Calculated properties

We ran HISS+SOC on a cadmium-on-ruthenium substitution (Cd(Ru)) in tetragonal RuAl2 (I4/mmm) (1 in every 16 substituted) and found that its theoretical widest band gap in the vicinity of the Fermi level is 0.724 eV and its theoretical energy of the lowest unoccupied state relative to the highest occupied state is 0.724 eV. Experiment gives undoped RuAl2 (Fddd) a band gap of 0.3 eV (polycrystal, 95% dense, Arrhenius fit of resistivity above 500 K). When a neutral Cu interstitial in Co4B6O13 (I-43m) (46-atom cell) is calculated with r2SCAN (remark: not the ground state), the theoretical widest band gap in the vicinity of the Fermi level is 1.065 eV and the theoretical energy of the lowest unoccupied state relative to the highest occupied state is 1.065 eV. We ran PBEsol on the neutral fluorine vacancy (V(F)) in triclinic AgNiSO4F (P-1) (supercell of 32 atoms) (remark: doubtful: two programs disagree under PBEsol) and found that its theoretical widest band gap in the vicinity of the Fermi level is 0.456 eV. When rhombohedral CaIn2As2O7 (R32) is calculated with PBEsol, the theoretical widest band gap in the vicinity of the Fermi level is 2.726 eV and the theoretical energy of the lowest unoccupied state relative to the highest occupied state is 2.726 eV.